{"compound": "L21 Co2TiGe", "method": "the study of a magnetic slab (r²SCAN)", "computed gap in the insulating spin channel at the face [eV]": 0.00}
{"compound": "perovskite SrGeO3", "method": "r²SCANh", "computed band gap [eV]": 1.98, "experimental value": "band gap = 2.7 eV (cubic perovskite)"}
{"compound": "YAuTe2", "space_group": "#113", "method": "r²SCAN", "density [g/cm³]": 7.77, "energy above competing phases [meV/atom]": 62, "cohesive energy [eV/atom]": 4.04}
{"compound": "HoFeO3", "space_group": "#62", "method": "r²SCAN+U", "volume [Å³/atom]": 11.2, "experimental value": "volume = 11.22 Å³/atom (diffraction)"}
{"compound": "YZr3N4", "space_group": "#221", "method": "PBEsol", "energy of formation [eV/atom]": -1.89}
{"compound": "Pt5TlAs", "space_group": "#123", "method": "r²SCAN", "bulk modulus [GPa]": 201}
{"compound": "HfZr3C4", "space_group": "#221", "system": "dilute solid solution of zinc", "method": "r²SCAN", "heat of solution of Zn [eV]": 2.62, "heat of solution of Zn at saturation [eV]": 2.85, "change of volume by one atom of Zn [Å³]": 11.5}
{"compound": "In3AsSe6", "space_group": "P-1", "method": "r²SCAN", "shear modulus [GPa]": 7, "Young's modulus [GPa]": 20}